Calculated properties

A two-dimensional (2D) nanosheet of BN (biaxially strained in plane by -1%) was studied in DFT (PBEsol), where its average nearest-neighbor distance equals 1.432 Å, its thickness between the outermost atoms equals 0.000 Å, its shortest bond length from B to its first coordination sphere equals 1.432 Å and its maximum distance from B to its first-shell neighbors equals 1.432 Å.
CdZn4S3Se2 (R3m) was studied in PET-MAD-S 1.6 (machine-learned potential), where its lowest zone-centre optic mode frequency (negative when imaginary) equals 34.18 1/cm.
CHf4N5Nb2 (P-3m1) was studied in DFT (LDA) (remark: doubtful: it includes the strain energy of another functional's geometry), where its formation enthalpy equals -1.7 eV atom⁻¹.
Within hybrid DFT (HSE06), ordered InP0.5As0.5 (Pmn21) (under +1.5% shear between [010] and [001]) is found to have a theoretical direct band gap of 0.906 eV.
Nb2O10Zr3 (C2/m) was studied in MACE-MPA-0 (machine-learned potential), where its lowest zone-centre optic mode frequency (negative when imaginary) equals 67.53 1/cm.
Within DFT (PBEsol), HfZrTiN3 (I4mm) (+1.5% biaxial strain in the (100) plane) is found to have a unit-cell parameter c of 13.52 Å, a mass per unit volume of 8.914 g/cm3, an average nearest-neighbor distance of 2.191 Å, a shortest bond length from Hf to its first coordination sphere of 2.136 Å, a maximum distance from Hf to its first-shell neighbors of 2.318 Å and a strain perpendicular to the (100) plane of -1.009 %.
Within DFT (PBEsol), YPd3Ge (P4mm) (+3% biaxial strain in the (001) plane) is found to have a volume per atom of 18 Å³ per atom.
Cd2ZnS3 (Imm2) was studied in DFT (PBEsol), where its theoretical band gap equals 1.4 eV.
Within DFT (PBEsol), MnBi2Se4 (C2/m) is found to have a volume per atom of 25 Å³ per atom.
Within SCAN, a two-dimensional (2D) nanosheet of OSSn2 (biaxially strained in plane by -2%) (remark: doubtful) is found to have an E_vac − E_CBM of 3.6 eV.
Within DFT (PBEsol), gamma-HZr (P42/mmc) (at a pressure of 12 GPa) (remark: without LO-TO splitting) is found to have a top zone-centre optical mode of 1501 1/cm.
Within DFT (PBEsol), AlAs2Ga2P (P3m1) ((11-20) biaxial strain, ε_∥ = +1.5%, ε_⊥ = 0) is found to have a lowest zone-centre optic mode frequency (negative when imaginary) of 56.86 1/cm.
Within DFT (PBEsol), ordered Ta0.5Nb0.5W (C2/m) is found to have a volume per atom of 16 Å³ per atom.
Within DFT (PBEsol), GeO8Si2Zr (Amm2) (at a pressure of 1.5 GPa) (remark: doubtful) is found to have a direction-averaged hole mass m_h (harmonic mean) of 4.197 m_0.
Within LAK, AlC2Nb3 (P63/mmc) is found to have an electronic density of states near the Fermi level (within about 0.4 eV) of 0.258 states/eV per atom.
C2Fe3Ga2V3 (P-4m2) was studied in MACE-MPA-0 (machine-learned potential), where its volume per atom equals 12 Å³ per atom.
wurtzite Si0.5Ge0.5 (P63mc) (uniaxial strain ε = +1.2% along [11-20]) was studied in DFT (r2SCAN), where its E(ε) − E(0) equals 1.517 meV per atom and its stress along the uniaxial loading direction (positive for tension) equals 1.925 GPa.
Within DFT (PBE), m-HfO2 is found to have an a-axis lattice constant of 5.164 Å, a unit-cell edge length b of 5.208 Å, a unit-cell parameter c of 5.346 Å, a mass per unit volume of 9.863 g/cm3, an average nearest-neighbor distance of 2.089 Å and an angle between the a and c axes of the conventional cell of 99.65 °. Measurements on HfO2 (P21/c) find a = 5.117, b = 5.175, c = 5.291 Å (on the paper's own axes) and a density of 10.108 g/cm³ (monoclinic, baddeleyite type, 298 K, X-ray density).
Within SCC-DFTB (tight binding), 4H-Ag (P63/mmc) (started as P63/mmc) is found to have a volume per atom of 19 Å³ per atom. In experiments on it, the volume is 18.04 Å³/atom (diffraction).
Ag2Na2Cl3Br (Pmm2) was studied in PET-OMAD-S (machine-learned potential), where its volume per atom equals 22 Å³ per atom.
Within PET-OMat-S (machine-learned potential), C2HfSi (R3m) is found to have a bulk modulus of 159 GPa.
Within DFT (PBE), MnO3Ti (R3c) ((0001) biaxial strain, ε_∥ = +3%, ε_⊥ = 0) is found to have a largest local magnetic moment (spin contribution) of 4.362 μ_B, an E(ε) − E(0) of 20.74 meV per atom and a mean biaxial stress (tension positive) of 9.937 GPa. Experimentally, unstrained MnO3Ti (R3c) has an ordered moment of 3.9 μB (for Mn, at 2 K, by neutron diffraction).
MnFe2Pd4Ni5 (Pmm2) was studied in DFT (LDA), where its electronic density of states near the Fermi level (within about 0.4 eV) equals 0.992 states/eV per atom, its spin polarization near the Fermi level equals -32.80 % and its largest local magnetic moment (spin contribution) equals 3.208 μ_B.
Within PET-OMat-S (machine-learned potential), hcp Ru (P63/mmc) (-2.4% biaxial strain in the (10-10) plane, other dimensions held) (remark: without LO-TO splitting) is found to have a top zone-centre optical mode of 294 1/cm.
ordered Sn0.5Ge0.5Se (P21/m) (ordering with Pm symmetry, 0% of pairs unlike) was studied in HSE06@PBE, where its theoretical band gap equals 0.8 eV.
Within optB88-vdW, Se4SnTi (P2/m) is found to have an electronic density of states at the Fermi level N(E_F) of 0.341 states/eV per atom, a polycrystalline shear modulus in the Voigt-Reuss-Hill approximation of 14.31 GPa and a Hill-averaged Young's modulus of 37.53 GPa.
AlGa2InO6 (P-3m1) was studied in DFT (PBE) (remark: doubtful: it includes the strain energy of another functional's geometry), where its formation enthalpy equals -1.9 eV atom⁻¹.
Within WC, a sheet of WSSe (remark: doubtful: it includes the strain energy of another functional's geometry) is found to have a formation enthalpy of -0.6 eV atom⁻¹.
Within DFT (PBEsol), AuTh (Cmcm) (+0.5% equibiaxial strain in (001)) is found to have a volume per atom of 25 Å³ per atom.
Within rSCAN, Fe3In (Pm-3m) (lattice parameters set to Pt3In values) is found to have a magnetization M of 2.1 μ_B/atom.
Within LAK, cubic GaN (at a pressure of 4.5 GPa) (remark: without LO-TO splitting) is found to have a top zone-centre optical mode of 570 1/cm. Experimentally, GaN (F-43m) at ambient pressure has a highest zone-centre phonon of 552 cm⁻¹.
Hf2Ta3N5 (R-3m) was studied in PET-OMat-S (machine-learned potential), where its polycrystalline shear modulus in the Voigt-Reuss-Hill approximation equals 85.43 GPa, its Hill-averaged Young's modulus equals 233.1 GPa, its C11 equals 399.2 GPa, its C12 equals 206.8 GPa, its C13 equals 257.5 GPa and its C33 equals 338.4 GPa.